K2Be2Si6O15 (Cmc21): theory against experiment

Volume: lab: 13.21 Å³/atom (diffraction) | calculated: r²SCAN 13.29 Å³/atom